Computed values

Q: What does PBEsol+D3 give for ordered Ga$_{0.75}$Al$_{0.25}$P$_{0.5}$Sb$_{0.25}$As$_{0.25}$ (P1, #1)?
A: The calculated minimum vertical band gap is 0.280 eV.

Q: What does DFT (PBEsol) give for BaLaAlO4 (I4mm)?
A: The G$_{Hill}$ is 71.58 GPa, the Hill Young's modulus E$_{H}$ is 184.8 GPa, the C11 is 235.8 GPa, the C12 is 101.8 GPa and the C13 is 104.2 GPa.

Task: estimate the MS-B86bl result for NiCuAl2 (Imm2) (+2% biaxial strain in the (001) plane).
Answer: calculated E$_{g}$ 0.00 eV

Q: What does DFT-LDA give for USbBi (P4/nmm, #129)?
A: The N(E) within ~0.4 eV of E$_{F}$ is 2.329 states/eV per atom and the maximum local spin moment is 1.920 μB.

Q: What does r2SCAN meta-GGA give for intermetallic NiPt (Amm2, #38) (+1% uniaxial strain along [001], other dimensions held)?
A: The N(E) within ~0.2 eV of E$_{F}$ is 1.050 states/eV per atom, the spin polarization near E$_{F}$ is -71.18 %, the maximum local spin moment is 0.985 μB, the strain-induced change in total energy is 0.887 meV per atom and the σ$_{uniaxial}$ (tensile > 0) is 2.709 GPa.
When unstrained Ni0.5Pt0.5 (alloy, Fm-3m) is measured, the ordered moment is 0.28 μB (for Ni, magnetic diffuse neutron scattering).

Q: What does r2SCAN meta-GGA give for a two-dimensional crystal of Na$_{3}$Ga$_{3}$Se$_{4}$Te$_{2}$?
A: The N(E) within ~0.2 eV of E$_{F}$ is 0.297 states/eV per atom.

Task: estimate the DFT (PBEsol) result for BaRu2Ge2 (Fddd).
Answer: N(E) within ~0.2 eV of E$_{F}$ 0.293 states/eV per atom

Task: estimate the HSE06 hybrid DFT result for AgZnIn2 (R-3m) (-2.4% biaxial strain in the (0001) plane) (remark: doubtful: the k-mesh, or the interpolation on it, may be too coarse).
Answer: N(E) within ~0.2 eV of E$_{F}$ 0.235 states/eV per atom and ⟨v$_{F}$⟩ 10.49 10⁵ m/s

Task: estimate the HSE06 hybrid DFT result for the strontium manganese chloride SrMnCl$_{4}$ (P2/m, #10) (spins up-up-down).
Answer: net magnetic moment μ 0.28 Bohr magnetons per atom

Task: estimate the BEEF-vdW result for Fe6TlSn (P4/mmm) (spins alternating (100) planes) (remark: doubtful: it includes the strain energy of another functional's geometry).
Answer: ΔE relative to the FM-initialized calculation 185.5 meV per Fe atom

Task: estimate the r2SCAN+D3(BJ) result for MgTe (magnesium telluride) (R-3m, #166).
Answer: electron effective mass m* 0.38 m_0

Q: What does PET-MAD-S 1.6 (machine-learned potential) give for α-cadmium diphosphide (+2% biaxial strain in the (100) plane, other dimensions held)?
A: The strain-induced change in total energy is 7.334 meV per atom and the avg. in-plane stress (+ = tension) is 2.392 GPa.

Q: What does r2SCAN meta-GGA give for UK2Br6 (Fm-3m)?
A: The mean atomic volume is 36.4 Å³/atom.

Q: What does DFT-LDA give for WV2CN2 (I4/mmm)?
A: The calculated E$_{g}$ is 0.00 eV.

Task: estimate the DFT (PBEsol) result for ordered Cs$_{2}$Zn$_{0.5}$Cd$_{0.5}$SbH (Pm, #6) (+1% uniaxial strain along [001], other dimensions held).
Answer: calculated E$_{g}$ 1.25 eV

Task: estimate the r2SCAN meta-GGA result for Ti$_{4}$GeN$_{2}$ (Cmcm, #63).
Answer: mean atomic volume 12.4 Å³/atom

Q: What does r2SCAN+rVV10 give for the zirconium tantalum tin selenide ZrTaSn$_{2}$Se$_{8}$ (P2/m, #10)?
A: The calculated E$_{g}$ is 0.00 eV.

Q: What does MACE-MPA-0 (machine-learned potential) give for the copper vanadium oxide CuVO$_{3}$ (Im-3, #204) (-0.8% biaxial strain in the (111) plane) (remark: doubtful: the cells may differ in a second way, such as a distortion that only some of them made, so their differences needn't come from the stated change)?
A: The strain-induced change in total energy is -0.420 meV per atom and the avg. in-plane stress (+ = tension) is -1.368 GPa.

Task: estimate the PBEsol+DMFT result for RuGeO$_{4}$ (Cmmm, #65).
Answer: largest paramagnetic-state d-shell local moment at long times 1.700 μB and largest instantaneous d-electron local moment 2.059 μB

Task: estimate the DFT (PBEsol) result for LaPdAl (C2/m).
Answer: frequency of the lowest Γ-point optical mode (negative values denote imaginary frequencies) 70.14 cm⁻¹

Task: estimate the DFT (PBEsol) result for the strontium copper nickel phosphide SrCuNiP$_{2}$ (F222, #22) (F222 order).
Answer: calculated E$_{g}$ 0.00 eV

Q: What does SevenNet-0 (machine-learned potential) give for the beryllium mercury zinc telluride Be$_{3}$HgZn$_{3}$Te$_{7}$ (R3m, #160) (remark: without LO-TO splitting)?
A: The highest-frequency Γ mode without LO–TO splitting is 434 cm⁻¹.

Q: What does r2SCAN meta-GGA give for the lanthanum copper germanide La$_{3}$Cu$_{2}$Ge$_{4}$ (C2/m, #12) (+1.2% uniaxial strain along [100])?
A: The unit cell dimension a is 11.50 Å, the unit-cell parameter b is 4.234 Å, the c lattice constant is 8.458 Å, the density is 6.818 g/cm3, the mean nearest-neighbor separation is 2.656 Å and the shortest La nearest-neighbour distance is 3.203 Å.

Task: estimate the TASK result for MgCd5S2Te4 (P3m1).
Answer: hole eff. mass (directional harmonic avg.) 0.398 m_0

Q: What does vdW-DF2 give for intermetallic HfFeZn$_{4}$ (F-43m, #216) (remark: doubtful: it includes the strain energy of another functional's geometry)?
A: The formation enthalpy is -0.02 eV per atom.

Q: What does AM05 give for intermetallic Fe$_{3}$Co$_{3}$Ni$_{2}$ (Immm, #71)?
A: The net magnetic moment μ is 1.79 Bohr magnetons per atom.

Task: estimate the MACE-MPA-0+D3(BJ) (machine-learned potential) result for Y$_{2}$S$_{2}$Se (Immm, #71).
Answer: mean atomic volume 26.6 Å³/atom

Q: What does HSE06 hybrid DFT give for HfZr3Co4Pt4In4 (P-43m) (spins parallel)?
A: The N(E) within ~0.4 eV of E$_{F}$ is 0.146 states/eV per atom, the spin polarization near E$_{F}$ is 69.75 % and the maximum local spin moment is 1.899 μB.

Task: estimate the r2SCAN meta-GGA result for the lithium lanthanum ruthenium oxide LiLaRu$_{2}$O$_{6}$ (P4/mmm, #123).
Answer: mean atomic volume 11.9 Å³/atom

Q: What does HISS give for intermetallic Hf$_{5}$MoRu$_{4}$ (P4/mmm, #123)?
A: The calculated E$_{g}$ is 0.00 eV.

Task: estimate the r2SCAN+rVV10 result for ordered Cd$_{0.125}$Hg$_{0.375}$Zn$_{0.5}$S (P3m1, #156).
Answer: mean atomic volume 22.2 Å³/atom

Q: What does DFT (PBEsol) give for ordered Cd$_{0.8}$Hg$_{0.2}$Se (I-4, #82)?
A: The calculated minimum vertical band gap is 0.163 eV.